| compound | space group | case | method | remark | result | experiment |
|---|---|---|---|---|---|---|
| the Σ7 (111) twist grain boundary in diamond-cubic C | - | - | HSE06 hybrid DFT | from thin grains and few k-points, so it can be tenths of an eV off | theoretical band gap 5.68 eV; highest occupied level relative to the bulk valence band maximum -0.09 eV; lowest empty level relative to the bulk conduction band minimum 0.24 eV | - |
| Si | Fd-3m, #227 | ordered alloy formed by replacing 1 out of every 16 Si atoms with Ge, F-43m Si15Ge cell, zero net charge, (111)[11-2] shear deformation with all other strains free to relax | r2SCAN meta-GGA | on a coarse k-mesh that may miss the band edges | band gap (from the highest filled to the lowest empty level, so zero if the guest adds carriers, at r2SCAN's highest stress) 0.00 eV | - |
| InP | F-43m | in biaxial tension in (110), equal strains in the plane, free along its normal | HSE06 on r²SCAN geometries | on a coarse k-mesh that may miss the band edges | band gap (at r2SCAN's highest stress) 0.17 eV | - |
| Ge | Fd-3m, #227 | sheared along [100] on (001), cell otherwise free to relax | HSE06 on r²SCAN geometries | on a coarse k-mesh that may miss the band edges | band gap (at r2SCAN's highest stress) 0.00 eV | - |
| MgO | Fm-3m, #225 | stretched along [110], otherwise unconstrained | r2SCAN meta-GGA | on a k-mesh that may miss the band edges | theoretical band gap (at 0% tensile strain) 5.73 eV; theoretical band gap (at 1% tensile strain) 5.62 eV; theoretical band gap (at 2.5% tensile strain) 5.44 eV; theoretical band gap (at 5% tensile strain) 5.15 eV; theoretical band gap (at 7.5% tensile strain) 4.86 eV; theoretical band gap (at 10% tensile strain) 4.57 eV | - |
| GaAs | F-43m | in tension along [221], other stresses relaxed | r2SCAN meta-GGA | on a coarse k-mesh that may miss the band edges | band gap (at r2SCAN's highest stress) 0.20 eV | - |
| Al2O3 | R-3c, #167 | corundum-type, under pure shear stress along [-1100] on (0001) | HSE06 on r²SCAN geometries | past the first instability in r2SCAN; on a coarse k-mesh that may miss the band edges | band gap (at r2SCAN's highest stress) 6.93 eV | - |
| AlN | P63mc | ordered alloy with Y on 1 of 4 Al sites, wurtzite structure, neutral Al3YN4 cell of symmetry P3m1, Y fills whole (0001) planes, in tension along [0001], other stresses relaxed | r2SCAN meta-GGA | on a k-mesh that may miss the band edges | theoretical band gap (from the highest filled to the lowest empty level, so zero if the guest adds carriers, at 12.5% tensile strain) 2.32 eV; theoretical band gap (from the highest filled to the lowest empty level, so zero if the guest adds carriers, at 15% tensile strain) 1.97 eV; theoretical band gap (from the highest filled to the lowest empty level, so zero if the guest adds carriers, at 16.2% tensile strain) 1.79 eV; theoretical band gap (from the highest filled to the lowest empty level, so zero if the guest adds carriers, at 17.5% tensile strain) 1.31 eV | - |
| MgAl2O4 | Fd-3m, #227 | spinel structure | r2SCAN meta-GGA | on a k-mesh that may miss the band edges | theoretical band gap 6.23 eV | - |
| La2O3 | P-3m1 | A-type structure, in shear on (0001) along [-12-10], other stresses relaxed | r2SCAN meta-GGA | the structure may change to another form before the highest stress; the indices depend on the axes' setting, which may be turned 180° about c from the usual one; on a k-mesh that may miss the band edges | theoretical band gap (at 24.5% shear strain) 3.93 eV; theoretical band gap (at 28% shear strain) 3.86 eV; theoretical band gap (at 31.5% shear strain) 3.77 eV; theoretical band gap (at 35% shear strain) 3.70 eV; theoretical band gap (at 38.5% shear strain) 3.62 eV; theoretical band gap (at 42% shear strain) 3.48 eV | - |
| m-HfO2 (211) twin boundary | - | - | HSE06 hybrid DFT | from thin grains and few k-points, so it can be tenths of an eV off; the two grains' band edges are offset, which narrows the gap; may depend on the cell's size | theoretical band gap 5.58 eV; highest occupied level relative to the bulk valence band maximum 0.16 eV; lowest empty level relative to the bulk conduction band minimum 0.11 eV | - |
| free-standing monolayer SnO | - | - | HSE06 hybrid DFT | - | theoretical band gap 3.99 eV | - |
| LiTaO3 | R3c | LiNbO3-type structure, in compression along [0001], other stresses relaxed | r2SCAN meta-GGA | on a k-mesh that may miss the band edges | theoretical band gap (at 0% compressive strain) 4.34 eV; theoretical band gap (at 0.8% compressive strain) 4.35 eV; theoretical band gap (at 2% compressive strain) 4.38 eV; theoretical band gap (at 4% compressive strain) 4.38 eV; theoretical band gap (at 6% compressive strain) 4.33 eV; theoretical band gap (at 8% compressive strain) 4.13 eV | - |
| free-standing monolayer 2H-WS2 | - | - | r²SCAN+rVV10 | - | theoretical band gap 1.97 eV | - |
| m-ZrO2 (-112) twin boundary | - | - | DFT (PBEsol) | from thin grains and few k-points, so it can be tenths of an eV off; the two grains' band edges are offset, which narrows the gap; a lower structure may exist; may depend on the cell's size | theoretical band gap 3.51 eV | - |
| Ga2O3 | C2/m, #12 | cleavage fracture on (-111) planes, β-Ga₂O₃ prototype, setting b < c < a, β = 104°, O/O terminations, atomic plane spacing of 0.30 Å at the cut | r2SCAN meta-GGA | on a k-mesh that may miss the band edges | theoretical band gap (at a rigid opening of 0.15 Å) 2.77 eV; theoretical band gap (at a rigid opening of 0.3 Å) 2.54 eV; theoretical band gap (at a rigid opening of 0.45 Å) 2.31 eV; theoretical band gap (at a rigid opening of 0.6 Å) 2.11 eV; theoretical band gap (at a rigid opening of 0.8 Å) 1.86 eV; theoretical band gap (at a rigid opening of 1.05 Å) 1.60 eV | - |
| ZnO | P63mc, #186 | hexagonal wurtzite, shear plane (0001), shear direction [2-1-10], cell otherwise free to deform | r2SCAN meta-GGA | on a coarse k-mesh that may miss the band edges | band gap (at r2SCAN's highest stress) 1.09 eV | - |
| free-standing monolayer 2H-MoSe2 | - | - | dielectric-dependent range-separated hybrid r²SCAN | - | theoretical band gap 2.44 eV | - |
| GaN | P63mc, #186 | WZ structure, constant hydrostatic P = 4 GPa, (0001)[1-100] shear loading, other σij relaxed, stress and strain referenced to the unsheared crystal at P | HSE06 on r²SCAN geometries | on a coarse k-mesh that may miss the band edges | band gap (at r2SCAN's highest stress) 2.11 eV | - |
| free-standing monolayer GeSe (puckered) | - | - | dielectric-dependent range-separated hybrid r²SCAN | - | theoretical band gap 2.65 eV | - |
| NaCl | Fm-3m | cleavage on the (210) plane, cut between atomic planes 1.25 Å apart, with Na and Cl outermost on both sides | r2SCAN meta-GGA | on a k-mesh that may miss the band edges | theoretical band gap (at a rigid opening of 1.05 Å) 5.53 eV; theoretical band gap (at a rigid opening of 1.4 Å) 5.39 eV; theoretical band gap (at a rigid opening of 1.9 Å) 5.24 eV; theoretical band gap (at a rigid opening of 2.6 Å) 5.16 eV; theoretical band gap (at a rigid opening of 3.6 Å) 5.19 eV | - |
| Si3N4 | P63/m | β-Si3N4-type structure, in shear on (0001) along [-12-10], other stresses relaxed | HSE06 on r²SCAN geometries | on a coarse k-mesh that may miss the band edges | band gap (at r2SCAN's highest stress) 4.36 eV | - |
| SiC | F-43m, #216 | stretched along [100], otherwise unconstrained | r2SCAN meta-GGA | on a k-mesh that may miss the band edges | theoretical band gap (at 27.5% tensile strain) 0.24 eV; theoretical band gap (at 30% tensile strain) 0.13 eV; theoretical band gap (at 32.5% tensile strain) 0.00 eV; theoretical band gap (at 35% tensile strain) 0.00 eV; theoretical band gap (at 37.5% tensile strain) 0.00 eV; theoretical band gap (at 40% tensile strain) 0.00 eV | - |
| free-standing monolayer 1T-HfSe2 | - | - | HSE06 hybrid DFT | - | theoretical band gap 1.36 eV | - |
| SrTiO3 | Pm-3m, #221 | cubic perovskite phase, pure shear stress on the (001) plane in the [100] direction | r2SCAN meta-GGA | in r2SCAN the structure is unstable, or nearly so, even before it's strained; on a coarse k-mesh that may miss the band edges | band gap (at r2SCAN's highest stress) 0.43 eV | - |
| free-standing monolayer TiS3 | - | - | rev-vdW-DF2 | - | theoretical band gap 0.30 eV | - |
| LiNbO3 | R3c, #161 | LiNbO3-type, uniaxial tension along [2-1-10], other stress components relaxed | HSE06 on r²SCAN geometries | on a coarse k-mesh that may miss the band edges | band gap (at r2SCAN's highest stress) 4.87 eV | - |
| SiO2 | P3121, #152 | alpha-quartz lattice, isotropic in-plane tensile strain on (10-10), stress-free in the perpendicular direction | r2SCAN meta-GGA | on a coarse k-mesh that may miss the band edges | band gap (at r2SCAN's highest stress) 2.54 eV | - |
| Mo3Si | Pm-3n | free-standing 0.48 nm diameter [100] nanowire, 6 atoms per repeat, as Mo4Si2 | RPBE on rescaled r²SCAN geometries | - | theoretical band gap 0.26 eV | undoped Mo3Si (Pm-3n): band gap 0 eV (a metal, no gap) |
| InAs | F-43m, #216 | stretched along [111], otherwise unconstrained | HSE06 on r²SCAN geometries | on a coarse k-mesh that may miss the band edges | band gap (at r2SCAN's highest stress) 0.00 eV | - |
| Al | Fm-3m, #225 | unsupported nanowire of diameter 0.59 nm with its axis along [111], made, 12-atom repeat unit | r2SCAN meta-GGA | partly reconstructed from the ideal cut | theoretical band gap 0.37 eV | undoped Al (Fm-3m): band gap 0 eV (a metal, no gap) |
| free-standing monolayer MoSi2N4 | - | - | HSE06 hybrid DFT | - | theoretical band gap 2.28 eV | - |